Simulation summary

When Y3Mg3ZnAl2 in P-62m, #189 is calculated with r2SCAN (remark: metallic, and in good metals electrons carry most of the heat), the K/G is 1.85, the compressional wave velocity is 5.30 km/s, the shear wave velocity is 2.97 km/s, the vm is 3.30 km/s, the θD is 345 K and the minimum lattice thermal conductivity is 0.77 W m-1 K-1.
When FePd6Ag in P4/mmm, #123 is calculated with r2SCAN (remark: metallic, and in good metals electrons carry most of the heat), the K/G is 3.23, the compressional wave velocity is 4.64 km/s, the shear wave velocity is 2.17 km/s, the vm is 2.45 km/s, the θD is 296 K and the minimum lattice thermal conductivity is 0.83 W m-1 K-1.
When CsCl-type indium monotelluride is calculated with r2SCAN+rVV10 (remark: metallic, and in good metals electrons carry most of the heat), the K/G is 8.31, the compressional wave velocity is 2.74 km/s, the shear wave velocity is 0.88 km/s, the vm is 1.00 km/s, the θD is 98 K and the minimum lattice thermal conductivity is 0.27 W m-1 K-1. As measured, InTe (I4/mcm) has a Debye temperature of 169 K (single crystal, calorimetric, T^3 term of the specific heat).
When LaRuGa2 in Pnma, #62 is calculated with r2SCAN (remark: metallic, and in good metals electrons carry most of the heat), the K/G is 2.55, the compressional wave velocity is 4.47 km/s, the shear wave velocity is 2.27 km/s, the vm is 2.54 km/s, the θD is 279 K and the minimum lattice thermal conductivity is 0.68 W m-1 K-1.
We ran r2SCAN on SrCa3Pt2 in Pmc21, #26 (remark: metallic, and in good metals electrons carry most of the heat) and found that its K/G is 2.61, its compressional wave velocity is 3.43 km/s, its shear wave velocity is 1.73 km/s, its vm is 1.94 km/s, its θD is 192 K and its minimum lattice thermal conductivity is 0.42 W m-1 K-1.
When HgUO4 in Cmmm, #65 is calculated with r2SCAN+rVV10, the K/G is 3.39, the compressional wave velocity is 3.61 km/s, the shear wave velocity is 1.66 km/s, the vm is 1.87 km/s, the θD is 225 K and the minimum lattice thermal conductivity is 0.63 W m-1 K-1.
When Te3SeO8 in P-1 is calculated with r2SCAN+rVV10, the K/G is 2.06, the compressional wave velocity is 3.58 km/s, the shear wave velocity is 1.94 km/s, the vm is 2.17 km/s, the θD is 264 K and the minimum lattice thermal conductivity is 0.70 W m-1 K-1.
We ran r2SCAN+rVV10 on ZrF4·3H2O in P21/c and found that its K/G is 2.36, its compressional wave velocity is 4.21 km/s, its shear wave velocity is 2.19 km/s, its vm is 2.45 km/s, its θD is 349 K and its minimum lattice thermal conductivity is 1.1 W m-1 K-1.